Calculated properties

Cd1 N2 Zr1 [R-3m] was studied in HSE06@PBE, where its calculated direct band gap equals 3.222 eV. Cd1 Hg2 Te3 [C2] (+3% uniaxial strain along [100], other dimensions held) was studied in HSE06@PBE, where its calculated direct band gap equals 1.381 eV. Within PBE+D3(BJ), CsNiCl3-type cesium cadmium bromide is found to have a calculated direct band gap of 2.893 eV. In the lab, CsCdBr3 (P63/mmc) shows an optical gap of 4.1 eV (experimental value quoted from earlier work). Nb2O5 [Pbam] (-1.5% biaxial strain in the (001) plane) was studied in r2SCAN, where its calculated direct band gap equals 3.094 eV. As measured, unstrained Nb2O5 (orthorhombic, Pbam) has a band gap of 3.5 eV. Within HSE06@PBE, Cd1 O6 Zn5 [P3m1] is found to have a calculated direct band gap of 1.718 eV. alpha-NaOH [Cmcm] (-1.5% uniaxial strain along [010]) was studied in PBE, where its calculated direct band gap equals 2.901 eV. Within SCAN, AlBN2 [R3m] (at 2.5 GPa) is found to have a calculated direct band gap of 4.548 eV. Cl5 Li2 Lu1 [I4/m] (-2.25% uniaxial strain along [110]) was studied in LDA, where its calculated direct band gap equals 4.660 eV. Zr3Se2S4 [P-1] (+1% biaxial strain in the (001) plane, other dimensions held) was studied in HSE06@PBE, where its calculated direct band gap equals 2.205 eV. Within LDA, Ba2 O6 Sn1 Ti1 [P4/mmm] (-3% biaxial strain in the (110) plane) is found to have a calculated direct band gap of 1.885 eV. Within PBE0@PBE, ordered Sn0.25Si0.75O2 [P2/m] (+1.6% biaxial strain in the (001) plane) is found to have a calculated direct band gap of 5.567 eV. ordered Mg0.125Cd0.875Se0.375Te0.625 [Cm] was studied in HSE06@PBE, where its calculated direct band gap equals 1.272 eV.